DFT results

eta-AuSn4 (Ccce) by PBEsol => computed band gap 0.00 eV
alpha-PbO2-type tin dioxide by r²SCANh => computed band gap 2.93 eV [lab value: SnO2 (Pbcn): band gap = 3.74 eV (film, optical transmission)]
ScInTe2 (P-3m1), 3 + 3 superlattice by LDA => computed band gap 0.00 eV
CMo2 (P-3m1) by LDA => computed band gap 0.00 eV [lab value: MoC0.5 (alloy, β, hexagonal, P63/mmc): band gap = 0 eV (a metal, no gap)]
La2Lu2SiGeO (P4/mmm), superlattice with a 2 + 2 repeat by HSE06 => computed band gap 0.00 eV
Ag2ZnGeTe4 (I-4) by HSE06 => computed band gap 0.87 eV
MnP-type iridium monosilicide (Pnma) by PBEsol => computed band gap 0.00 eV
Y3ZrIr4 (P4/mmm) by PBEsol => computed band gap 0.00 eV